Computed values

| Crystal | Symmetry | System | Functional | Remark | Result | experimental value |
|---|---|---|---|---|---|---|
| In3Te4 | R-3m | sheet, 1 layer | PBE+D3(BJ) | - | density of states within about 0.2 eV of the Fermi level 0.196 states/eV per atom | - |
| Heusler MnFe$_{2}$Si | - | - | GGA-PBE | doubtful: the average over energy may be far from the value at the Fermi level itself, and can even change the other way | density of states within about 0.2 eV of the Fermi level 0.981 states/eV per atom | - |
| Zr$_{3}$CN$_{2}$(010) | Immm | d$_{slab}$ = 9.3 Å | GGA-PBE | - | density of states within about 0.2 eV of the Fermi level 0.243 states/eV per atom | - |
| CoNiAl$_{2}$(100) | P2$_{1}$ | d$_{slab}$ = 4.6 Å | GGA-PBE | doubtful | density of states within about 0.2 eV of the Fermi level 0.781 states/eV per atom | - |
| hcp Cd(0001) | P6$_{3}$/mmc | d$_{slab}$ = 13.2 Å | GGA-PBEsol | doubtful | density of states within about 0.2 eV of the Fermi level 0.188 states/eV per atom | - |
| CoAgCu(110) | I4mm | d$_{slab}$ = 3.7 Å | DFT-LDA | - | density of states within about 0.2 eV of the Fermi level 0.729 states/eV per atom; spin polarisation near the Fermi level -56.86 %; largest spin moment on one atom 1.729 μB | - |
| L12 LaSn$_{3}$ | - | - | DFT-LDA | doubtful | density of states within about 0.2 eV of the Fermi level 0.601 states/eV per atom; mean Fermi velocity 6.091 10⁵ m/s | - |
| Ca2CuO3 | Immm | (001) surface, 6.0 Å film | DFT-LDA | doubtful | density of states within about 0.2 eV of the Fermi level 0.103 states/eV per atom | - |
| Ni | Fm-3m | - | GGA-PBE | - | density of states within about 0.2 eV of the Fermi level 1.544 states/eV per atom; mean Fermi velocity 3.046 10⁵ m/s; spin polarisation near the Fermi level -78.61 %; largest spin moment on one atom 0.668 μB | ordered moment = 0.6 μB (for Ni, reduced to saturation at 0 K) |
| LaPtGe(110) | I4$_{1}$md | d$_{slab}$ = 4.5 Å | r2SCAN+SOC | - | density of states within about 0.2 eV of the Fermi level 0.484 states/eV per atom | - |
| ThCu2 | - | (10-11) film, about 10 Å thick, with Au for the outermost Cu | r2SCAN+SOC | - | density of states within about 0.2 eV of the Fermi level 0.735 states/eV per atom | - |
| ε-Cu$_{3}$Sb | Pmmn | - | PW91 | - | density of states within about 0.2 eV of the Fermi level 0.308 states/eV per atom | - |
| rock-salt InAs(001) | - | d$_{slab}$ = 14.1 Å | rSCAN | - | density of states within about 0.2 eV of the Fermi level 0.559 states/eV per atom | - |
| PtNi2 | P21/m | (010) surface, 6.7 Å film | GGA-PBE | - | density of states within about 0.2 eV of the Fermi level 1.679 states/eV per atom; spin polarisation near the Fermi level -72.79 %; largest spin moment on one atom 0.901 μB | - |
| MoReS$_{4}$ | Pm | nanosheet, 1L nanosheet | rev-vdW-DF2 | - | density of states within about 0.2 eV of the Fermi level 0.518 states/eV per atom | - |
| Ti$_{2}$GaAl(110) | Pmmm | d$_{slab}$ = 9.3 Å | RPBE | - | density of states within about 0.2 eV of the Fermi level 1.122 states/eV per atom | - |